DFT results

r2SCAN predicts that manganese thiochromite in No. 6 has an energy of formation of -1.05 eV/atom.
r2SCAN gives CaPbN2 in R-3m a net moment of 0.00 μB/atom.
a Pourbaix diagram (r²SCAN, with tabulated energies of ions and oxides) predicts that pyrochlore thallium niobate has a largest share of its atoms other than O and H that dissolve or leave as gas at pH 1 from −0.7 to 0.7 V of 50 %, a volume of the solids with oxygen that it turns into where it is least stable at pH 1 from −0.7 to 0.7 V, over its own of 0.0 and a largest driving force to decompose in water at pH 1 from −0.7 to 0.7 V of 0.40 eV per atom.
PBE predicts that NO2Ti2 in No. 62 has a volume of 9.2 Å³/atom.
r²SCAN+rVV10 predicts that dilithium tetrachlorocuprate(II) in No. 12 has a density of 2.80 g/cm³, an energy above competing phases of 11 meV/atom and a cohesive energy of 3.35 eV/atom.
r²SCAN+rVV10 gives Np2Se4S in P42/nmc a largest atomic moment of 3.42 μB, a magnetisation of 0.52 T, a size of the spin polarisation at Fermi level of 87 % and a lead of parallel spins over the best other order of 31 meV per magnetic atom.
r²SCAN+U predicts that GaO5V2 in No. 9 has an energy of formation of -2.38 eV/atom.
r²SCAN+rVV10 gives CrPSe3 in C2/m a largest atomic moment of 3.09 μB, a magnetisation of 0.34 T, a size of the spin polarisation at Fermi level of 38 % and a lead of parallel spins over the best other order of 5 meV per magnetic atom.